Calculated properties

AlNb0.65Ta0.35O4 (C2/m), random alloy; hybrid DFT (HSE06); calculated electronic band gap 5.22 eV
Cu₃AsS₁.₅Se₂.₅ (I4̄2m), random-alloy phase; hybrid DFT (HSE06); calculated electronic band gap 0.13 eV
GdAl0.5Ga0.5O3 (Pnma), random alloy; hybrid DFT (HSE06); calculated electronic band gap 6.64 eV
Ba₂P₂S₆ (barium hexathiodiphosphate(IV)) (P2₁/c); r2SCAN+rVV10; calculated electronic band gap 3.55 eV; vs experiment: band gap = 4.3 eV (powder, 295 K, UV-vis diffuse reflectance)
Mg₀.₈₇₅Ni₀.₁₂₅S (Fm3̄m), random-alloy phase; hybrid DFT (HSE06); calculated electronic band gap 3.11 eV
Sn(Se₀.₉₄₄₅Te₀.₀₅₅₅)₂ (P3̄m1), random-alloy phase; hybrid DFT (HSE06); calculated electronic band gap 1.12 eV
Zn₀.₅Mg₀.₅Al₂O₄ (Fd3̄m), random-alloy phase; hybrid DFT (HSE06); calculated electronic band gap 6.48 eV
Ba0.5Ca1.5CuO3 (Immm), random alloy; hybrid DFT (HSE06); calculated electronic band gap 3.03 eV
Sc1.792Lu0.208O3 (Ia-3), random alloy; hybrid DFT (HSE06); calculated electronic band gap 5.72 eV
ZrGe₀.₉Si₀.₁O₄ (I4₁/a), random-alloy phase; hybrid DFT (HSE06); calculated electronic band gap 5.80 eV
CdGe₀.₈₇₅Si₀.₁₂₅As₂ (I4̄2d), random-alloy phase; hybrid DFT (HSE06); calculated electronic band gap 0.63 eV
InGaAs (In content 48.9%) (F4̄3m), random-alloy phase; hybrid DFT (HSE06); calculated electronic band gap 0.81 eV